Calculated properties

HSE06+D3 run on CdInAsS [R3m, no. 160] finished: calculated VBM–CBM gap = 1.00 eV
HSE06+D3 run on In2Se (indium(I) selenide) [P-3m1, no. 164] finished: calculated VBM–CBM gap = 0.00 eV
r2SCAN+rVV10 run on Na2GeP2 [Ibam, no. 72] finished: calculated VBM–CBM gap = 0.88 eV
DFT-HSE06 run on Rb2Sn2O3 [R-3m, no. 166] finished: calculated VBM–CBM gap = 1.74 eV
DFT-r2SCAN run on HfZrNiP [P2_1/m, no. 11] finished: calculated VBM–CBM gap = 0.00 eV
DFT-r2SCAN run on Mn2TiS4 [Cm, no. 8] finished: calculated VBM–CBM gap = 0.00 eV
DFT-HSE06 run on K5AgO2S [P4/mmm, no. 123] finished: calculated VBM–CBM gap = 2.93 eV
rev-vdW-DF2 run on ThAsS [P4/nmm, no. 129] finished: calculated VBM–CBM gap = 0.00 eV
an optimally tuned hybrid with spin-orbit coupling run on CsTlHg2Se4 [I222, no. 23] finished: calculated VBM–CBM gap = 2.54 eV
QSGW run on CdSc2S4 [Fd-3m] finished: calculated VBM–CBM gap = 2.87 eV; vs measured: band gap 2.3 eV (spinel)
GW (G0W0@r2SCAN) run on Sr3CdO4 [Pm-3m, no. 221], start: r²SCAN finished: calculated VBM–CBM gap = 2.06 eV
DD-r2SCANH with spin-orbit coupling run on Cs2TeO4 (cesium tellurate) [Pnma, no. 62] finished: calculated VBM–CBM gap = 7.20 eV
r2SCANh run on Cu2CdSiSeS3 [Cm, no. 8] finished: calculated VBM–CBM gap = 1.97 eV
DFT-HSE06 run on SrY2Se4 [Pnma] finished: calculated VBM–CBM gap = 2.21 eV
r2SCAN+U run on AgCu2(O2)(SO4)2 [P-1, no. 2] finished: calculated VBM–CBM gap = 0.75 eV
DD-r2SCANH with spin-orbit coupling run on Ag3TaSe4 [P-43m, no. 215] finished: calculated VBM–CBM gap = 2.96 eV
DFT-HSE06 run on Ba2CuO2Cl [R-3m] finished: calculated VBM–CBM gap = 3.95 eV
DD-RSH-CAM with spin-orbit coupling run on BaZnGeSe4 [Ama2, no. 40] finished: calculated VBM–CBM gap = 2.98 eV; vs measured: band gap 2.46 eV (powder)
DFT-r2SCAN run on SrCa2O3 [P-3m1, no. 164] finished: calculated VBM–CBM gap = 3.95 eV
DFT-HSE06 run on Hf3SnO8 [P2] finished: calculated VBM–CBM gap = 5.51 eV
DFT-HSE06 run on Na2GeO3 [Cmc21] finished: calculated VBM–CBM gap = 4.92 eV
DD-r2SCANH with spin-orbit coupling run on AgAuO2 [P2_1/c, no. 14] finished: calculated VBM–CBM gap = 1.72 eV
DFT-HSE06 run on pyrochlore Yb2V2O7 finished: calculated VBM–CBM gap = 1.96 eV
DFT-HSE06 run on wurtz-stannite Cu2MgSiS4 finished: calculated VBM–CBM gap = 3.13 eV; vs measured: band gap 3.2 eV (powder, UV/Vis/NIR diffuse reflectance)